Computed values

Formula, Symmetry, Functional, V/N [Å³ per atom], experiment
rhombohedral Hf2TaSe6, R-3, rVV10, 24.6, -
monoclinic Hf5In2, C2/m, DFT-PBEsol, 21.4, -
tetragonal Hf4MoPd, P4/mmm, DFT-r2SCAN, 19.2, -
orthorhombic MoPt2Si2Ge, Pmc21, DFT-PBEsol, 14.9, -
Hf2WSi2, P4/mbm, PET-OMat-S (machine-learned potential), 16.7, -
tetragonal NbIr3Si2, P4/mmm, DFT-r2SCAN, 14.0, -
hexagonal niobium metal, P63/mmc, EAM (force field), 19.1, Nb (Im-3m): volume = 17.98 Å³/atom (diffraction)
RhZnSb, F-43m, r2SCAN+D3(BJ), 18.4, -
tetragonal Zr4NiGa, P4/mcc, DFT-HSE06, 19.4, -
hexagonal palladium silicide, -, DFT (LDA), 13.5, volume = 13.94 Å³/atom (diffraction)
In2AlGa3P6, Cm, GFN1-xTB (tight binding), 23.9, -
Ag4Al5, P-1, EAM (force field), 16.7, -